compound; symmetry; case; theory; remark; result; measured
ordered Ti0.5Zr0.5O2; Cmmm; on the lattice of HfZrO4; GW (G0W0 from LDA); -; calculated smallest valence-to-conduction band gap at the same k-point 3.445 eV; unstrained Ti0.5Zr0.5O2 (alloy, Pbcn): band gap 3.65 eV (diffuse reflectance at room temperature)
Pt3Al; Pm-3m; +1.6% biaxial strain in the (001) plane; DFT-PBEsol; -; "N(E) within ~0.2 eV of EF 0.688 states/eV per atom; mean magnitude of the group velocity on the Fermi surface 3.784 10⁵ m/s; strain energy per atom 7.332 meV atom⁻¹; average in-plane normal stress (+ tensile, − compressive) 4.774 GPa"; -
TiPdGe; P4/nmm; -; DFT (LDA); -; N(E) within ~0.2 eV of EF 0.791 states/eV per atom; -
anti-ThCr2Si2-type BiLa2O2; -; -; DFT (LDA); -; calculated electronic band gap 0.00 eV; -
vacancy-ordered double perovskite Br6Cs2Sn; Fm-3m; -; HSE06@PBE; -; calculated electronic band gap 2.36 eV; -
BaHfO6PbSr; Pmmm; on the lattice of BaSrHfTiO6; DFT-PBEsol; doubtful; directional harmonic mean hole mass ⟨1/mh*⟩⁻¹ 0.750 m₀; -
GaIn6N7; R3m; -; SevenNet-0 (machine-learned potential); -; lowest q = 0 optical phonon frequency ν_opt (minus sign if imaginary) 39.65 cm-1; -
AsBiO4S4Ta2; -; free-standing 2D crystal; DFT-PBEsol; doubtful; conduction band minimum below the vacuum level 4.07 eV; -